PBEsol run on W2CoB2 (Immm, No. 71), +1% strain applied along the [100] axis finished: a-axis length = 3.195 Å, unit cell dimension b = 4.515 Å, lattice constant c = 7.027 Å, ρ = 14.68 g/cm3, mean nearest-neighbour (NN) spacing = 2.098 Å, shortest center-to-vertex distance in the B coordination polyhedron = 1.878 Å; vs measured: W2CoB2 (Immm): a = 3.177 Å (quoted experimental cell, on the paper's own axes)
LDA run on HfSiO4 (F-43m), on the lattice of TiSiO4 finished: computed minimum direct band gap = 4.848 eV
r2SCAN run on Na2Co4Zn2O7 (P4_2nm, No. 102) finished: net magnetization = 0.00 Bohr magnetons per atom
PBEsol run on Co9PtNi2 (P4/mmm), +4.5% biaxial strain in the (001) plane finished: a-axis length = 3.678 Å, lattice constant c = 9.881 Å, ρ = 10.47 g/cm3, mean nearest-neighbour (NN) spacing = 2.449 Å, shortest center-to-vertex distance in the Ni coordination polyhedron = 2.430 Å, maximum first-shell Ni–neighbour separation r_max = 2.601 Å
Stillinger-Weber (force field) run on Zn7S5Se2 (I-4m2, No. 119) finished: atomic volume = 20.7 A^3/atom
PBEsol run on Ta3NbO10 (Pm) finished: a-axis length = 3.842 Å, unit cell dimension b = 3.861 Å, lattice constant c = 13.02 Å, ρ = 6.841 g/cm3, mean nearest-neighbour (NN) spacing = 1.930 Å, lattice parameter β (conventional cell) = 90.24 °
CHGNet 0.3.0 (machine-learned potential) run on Sc3InN4 (R-3m), -0.75% uniaxial strain along [1-100] finished: atomic volume = 11.8 A^3/atom
r2SCAN run on NaMnNiF6 (C2/c, No. 15) finished: largest single-site spin moment (m_max) = 3.830 μB